At the AM05 level, triclinic V2HgP4O14 (P-1) ((010) plane strained biaxially by -2%) shows a theoretical E_g of 0.00 eV.
According to LDA (VWN), epsilon-iron monosilicide (P213) (remark: doubtful: the gap is so narrow that the bands may be crossed or inverted) has a theoretical E_g of 0.11 eV. In experiments on FeSi (P213), the band gap is 0.07 eV (cubic B20, single crystal, infrared reflectivity).
At the HSE06 level, a sheet of MoTe2 shows a theoretical E_g of 1.77 eV.
According to PBEsol, anti-Ruddlesden-Popper Ca4Sb2O (I4/mmm) (on the lattice of Ca4Bi2O) has a theoretical E_g of 0.88 eV.
At the GW (G0W0 from PBE) level, hexagonal lanthanum oxysulphide (P-3m1) (shear strain of +6.75% between the [11-20] and [1-100] directions) shows a theoretical E_g of 4.40 eV.
According to GW (G0W0 from PBE), tetragonal Na4SSe (P4/mmm) ((001) plane strained biaxially by -2%) has a theoretical E_g of 3.97 eV.
At the HSE06@PBE level, orthorhombic GaB3N3As (Pmm2) shows a theoretical E_g of 1.77 eV.
According to PBEsol, orthorhombic Mo2WNbTa2 (Cmm2) has a theoretical E_g of 0.00 eV.
At the HSE06 level, monoclinic ThCN (C2/m) ((100) plane strained biaxially by +2%) shows a theoretical E_g of 3.08 eV.
At the PBEsol level, orthorhombic VWTa3C5 (Imm2) shows a theoretical E_g of 0.00 eV.
At the HSE06@PBE level, a sheet of InGaTe2 shows a theoretical E_g of 2.05 eV.
At the PBE level, monoclinic Ge2STe (Pm) shows a theoretical E_g of 0.38 eV.
According to rev-vdW-DF2, Cs4ZrSnI12 (R-3m) (+0.75% biaxial strain in the (11-20) plane) has a theoretical E_g of 0.57 eV.
According to r2SCAN, FeB-type TiSi (Pnma) (+2% uniaxial strain along [100]) has a theoretical E_g of 0.00 eV. Experimentally, unstrained TiSi (Pnma) has a band gap of 0 eV (metallic, no gap).
At the GW (G0W0 from PBE) level, 3C-SiC (F-43m) (+3% biaxial strain in the (110) plane) shows a theoretical E_g of 1.86 eV. In the lab, unstrained SiC (3C, F-43m) shows a band gap of 2.2 eV (bulk).
According to PBE, cubic AlFe3H (Pm-3m) (spin-restricted) has a theoretical E_g of 0.00 eV.
At the HSE06 level, trigonal Sc2Ge2Te5 (P-3m1) ((0001) plane strained biaxially by +2.4%) shows a theoretical E_g of 1.02 eV.
According to HSE06@PBE, hexagonal WSe2 (tungsten(IV) selenide) (P63/mmc) (using the WS2 cell parameters) has a theoretical E_g of 1.02 eV. When unstrained WSe2 (P63/mmc) is measured, the band gap is 1.16 eV (single crystal, indirect, photocurrent spectroscopy).
According to HSEsol, CuBiTe2 (R-3m) has a theoretical E_g of 0.00 eV.
According to PBEsol, tetragonal Ni2FeCr (P4mm) has a theoretical E_g of 0.00 eV.
At the HSE06@PBE level, rhombohedral GaBiO3 (R-3c) shows a theoretical E_g of 3.63 eV.
At the PBE0@PBE level, hexagonal WS2 (tungsten disulphide) (P63/mmc) ((0001) plane strained biaxially by -2%) shows a theoretical E_g of 2.05 eV. Experiment gives unstrained WS2 (P63/mmc) a band gap of 1.49 eV (scanning tunnelling spectroscopy).
At the PBE level, tetragonal AlBN2 (P-4m2) (shear strain of +2.4% between the [100] and [001] directions) shows a theoretical E_g of 3.05 eV.
According to PBE+D3(BJ), orthorhombic ZrW3Se8 (Pmm2) (+1% [001] uniaxial strain, lateral dimensions fixed) has a theoretical E_g of 0.00 eV.